{"formula": "ordered Si0.5Ge0.5", "sg": "P-3m1", "xc": "r2SCAN", "computed minimum direct energy gap [eV]": 0.577}
{"formula": "gamma-Si3N4", "sg": "Fd-3m", "xc": "TPSS", "remark": "doubtful: it includes the strain energy of another functional's geometry", "ΔHf [eV per atom]": -1.07, "measured": "formation enthalpy = -776 kJ/mol (powder, oxide melt drop solution calorimetry)"}
{"formula": "L11 CuNi", "xc": "LDA", "cell volume per atom [Å3/atom]": 10.4}
{"formula": "ordered ZnS0.5Se0.5", "sg": "P3m1", "case": "(0001)-plane biaxial strain: +3%", "xc": "PBE", "computed minimum direct energy gap [eV]": 1.320}
{"formula": "Pb3Ge13", "sg": "P3m1", "case": "+2.25% shear, axes [1-100] and [0001]", "xc": "LAK", "average DOS within approximately ±0.4 eV of the Fermi level [states/eV per atom]": 0.128}
{"formula": "BiKO3", "sg": "Pm-3m", "case": "lattice fixed to that of KNbO3", "xc": "PBEsol", "K0 [GPa]": 205}
{"formula": "lanarkite (Pb2SO5)", "case": "[010] axis strained uniaxially by -3%", "xc": "AM05", "computed band gap Eg [eV]": 3.15}
{"formula": "ZB GaAs", "xc": "GFN1-xTB (tight binding)", "Vickers hardness predicted by an empirical model [GPa]": 4.498, "longitudinal sound velocity vl (polycrystalline) [km/s]": 4.375, "polycrystalline transverse sound velocity [km/s]": 2.444, "Debye characteristic temperature from elastic data [K]": 280.5, "measured": "Knoop hardness = 731 kgf/mm² (298 K), longitudinal speed of sound = 5.24 km/s, transverse speed of sound = 3.35 km/s (300 K), Debye temperature = 345 K (cubic, 300 K)"}
{"formula": "Pb3ZrTi2O9", "sg": "P4/mmm", "xc": "MACE-MPA-0 (machine-learned potential)", "cell volume per atom [Å3/atom]": 13.4}
{"formula": "GeSi5C6", "sg": "P3m1", "xc": "SevenNet-l3i5+D3(BJ) (machine-learned potential)", "cell volume per atom [Å3/atom]": 10.6}
{"formula": "Ni3Na2P2Cl2", "sg": "C2/c", "xc": "PBEsol", "computed band gap Eg [eV]": 0.00}
{"formula": "FeGaAg2Te4", "sg": "I-4", "xc": "PBEsol", "average DOS within approximately ±0.2 eV of the Fermi level [states/eV per atom]": 0.641, "electron spin polarization in an energy window around EF [%]": -12.73, "largest on-site spin moment [μ_B]": 2.752}